Computed values

- tetragonal calcium titanate [I4/mcm, no. 140]: DFT-PBEsol atomic volume 11.1 Å3/atom [observed: volume 11.76 Å³/atom (298 K, diffraction)]
- AgSbSe [Pnma, no. 62]: DFT-HSE06 atomic volume 29.7 Å3/atom